Calculated properties

With PBE, we obtain for TaSiAs (P4/nmm) a volume of 16.4 Å³/atom. Experiment gives it a volume of 16.03 Å³/atom (diffraction).

Calculations on CoIr3Sb4Ti4 (P-43m, cubic) with MACE-MPA-0 (machine-learned potential) yield a volume of 19.0 Å³/atom.

With PBE, we obtain for AsTe (Fm-3m, cubic) a volume of 26.1 Å³/atom.

Calculations on GaAl6Sb7 (I-4m2) (+0.5% biaxial strain in the (001) plane) with PBEsol yield a volume of 29.4 Å³/atom.

With PET-OMat-S (machine-learned potential), we obtain for CNNb2 (R-3m, rhombohedral) a volume of 11.3 Å³/atom.

With r²SCAN, we obtain for Mo3N4Ta (P2/m, monoclinic) (+1.5% uniaxial strain along [001]) a volume of 10.3 Å³/atom.

Calculations on Mo4Nb2NiW (P4/mmm, tetragonal) (+1% biaxial strain in the (001) plane) with PBE yield a volume of 16.0 Å³/atom.

Calculations on Cd2MgSeTe2 (P3m1, trigonal) with BLYP yield a volume of 35.1 Å³/atom.

With SevenNet-0 (machine-learned potential), we obtain for CoPd (P3m1, trigonal) (+2% biaxial strain in the (11-20) plane) a volume of 13.9 Å³/atom.

With r²SCAN, we obtain for Mg2Cd2CaZnS6 (Cm) a volume of 24.3 Å³/atom.

Calculations on Ag6SnZn (Pmm2, orthorhombic) (+2.4% biaxial strain in the (100) plane) with PET-OMAD-S (machine-learned potential) yield a volume of 17.5 Å³/atom.

Calculations on Br6Cs3Lu (Fm-3m, cubic) (at 1.5 GPa) with PBEsol yield a volume of 40.4 Å³/atom.

Calculations on CuPt-ordered InP0.5As0.5 with GFN1-xTB (tight binding) yield a volume of 27.2 Å³/atom.

Calculations on CoSi2TiZr (I-4m2, tetragonal) with PBE yield a volume of 15.4 Å³/atom.

With PET-MAD-S 1.6+D3(BJ) (machine-learned potential), we obtain for AlGaS4Zn (I-4, tetragonal) a volume of 20.5 Å³/atom.

With r²SCAN+rVV10, we obtain for SnReS4 (P2/m) (at 4 GPa) a volume of 18.7 Å³/atom.